With MN15, we obtain for the neutral zinc self-interstitial in CdZn2Se3 (cadmium zinc selenide) [I-4m2, No. 119] (30-atom cell) a calculated largest energy gap near the Fermi level of 2.212 eV and a calculated gap between the highest occupied and lowest unoccupied levels of 2.212 eV.

With DFT-HSE06, we obtain for substitutional antimony on the tellurium site (site 2 of 3) in HgZn5Te6 (mercury zinc telluride) [P-4m2, No. 115] (1 in 12) a calculated largest energy gap near the Fermi level of 1.351 eV and a calculated gap between the highest occupied and lowest unoccupied levels of 0.000 eV.

Calculations on In4P2AsSb [Pmm2, No. 25] with DFT-HSE06 yield a calculated largest energy gap near the Fermi level of 0.376 eV and a calculated gap between the highest occupied and lowest unoccupied levels of 0.376 eV.

Calculations on tetragonal NbYO4 [I41/a, No. 88] with r²SCAN+rVV10 yield a calculated largest energy gap near the Fermi level of 4.343 eV and a calculated gap between the highest occupied and lowest unoccupied levels of 4.343 eV. Measurements on NbYO4 (monoclinic fergusonite, C2/c) find a band gap of 4.56 eV (powder, 300 K, diffuse reflectance).

Calculations on the neutral uranium vacancy in β-NiUO4 (24-atom cell) with DFT-HSE06 yield a calculated largest energy gap near the Fermi level of 0.408 eV and a calculated gap between the highest occupied and lowest unoccupied levels of 0.000 eV.

Calculations on Ga substituting for Ge in YAlGeO5 [Pbam] (1 in 4) with DD-RSH-CAM yield a calculated largest energy gap near the Fermi level of 4.824 eV, a calculated gap between the highest occupied and lowest unoccupied levels of 2.106 eV, a total spin magnetic moment of the cell of 1 μ_B and a largest on-site spin moment of 0.748 μ_B.

Calculations on Mg3HfTi2N6 [C2/m] with rev-vdW-DF2 yield a calculated largest energy gap near the Fermi level of 0.640 eV and a calculated gap between the highest occupied and lowest unoccupied levels of 0.640 eV.

With DFT-HSE06, we obtain for Ta substituting for Nb in a sheet of NbSn3S8 (1 in 4) a calculated largest energy gap near the Fermi level of 0.565 eV.

Calculations on substitutional nickel on the titanium site in spinel TiS2 (1 in 16) with DFT-HSE06 yield a calculated largest energy gap near the Fermi level of 0.271 eV and a calculated gap between the highest occupied and lowest unoccupied levels of 0.271 eV. As measured, undoped TiS2 (1T, P-3m1) has a band gap of 0.17 eV.

Calculations on LaOH [R-3m, No. 166] with M06-SX yield a calculated largest energy gap near the Fermi level of 4.329 eV and a calculated gap between the highest occupied and lowest unoccupied levels of 4.329 eV.

Calculations on Mg2Sc3GaO8 (magnesium scandium gallium oxide) [Cm, No. 8] with DD-r²SCANH yield a calculated largest energy gap near the Fermi level of 6.425 eV and a calculated gap between the highest occupied and lowest unoccupied levels of 6.425 eV.

Calculations on substitutional sulfur on the oxygen site (2-fold site) in Sc2V2O7 (scandium vanadium oxide) [C2/m, No. 12] (3.57% S) with DFT-HSE06 (remark: doubtful: the cell isn't fully relaxed) yield a calculated largest energy gap near the Fermi level of 2.161 eV, a calculated gap between the highest occupied and lowest unoccupied levels of 2.161 eV, a total spin magnetic moment of the cell of 8 μ_B and a largest on-site spin moment of 1.512 μ_B.

With DFT-HSE06, we obtain for substitutional germanium on the oxygen site (site 1 of 4) in CaGa4O7 (calcium gallium oxide) [C2/c, No. 15] (1 in 14) a calculated largest energy gap near the Fermi level of 2.151 eV and a calculated gap between the highest occupied and lowest unoccupied levels of 2.014 eV.

With DFT-HSE06, we obtain for neutral germanium on the arsenic site in Cs2GeAs2 [Ibam, No. 72] (30-atom cell) a calculated largest energy gap near the Fermi level of 0.940 eV, a calculated gap between the highest occupied and lowest unoccupied levels of 0.940 eV, a total spin magnetic moment of the cell of 1 μ_B and a largest on-site spin moment of 0.295 μ_B.

With HISS, we obtain for In3GaAl2N6 (indium gallium aluminum nitride) [R3, No. 146] a calculated largest energy gap near the Fermi level of 2.727 eV and a calculated gap between the highest occupied and lowest unoccupied levels of 2.727 eV.

Calculations on substitutional sulfur on the oxygen site (site 3 of 3) in La2CrO6 (lanthanum chromium oxide) [C2/c, No. 15] (1 in 24) with DD-PBE0 yield a calculated largest energy gap near the Fermi level of 3.308 eV and a calculated gap between the highest occupied and lowest unoccupied levels of 3.308 eV. When undoped La2CrO6 (C2/c) is measured, the band gap is 2.39 eV (powder, diffuse reflectance absorption edge).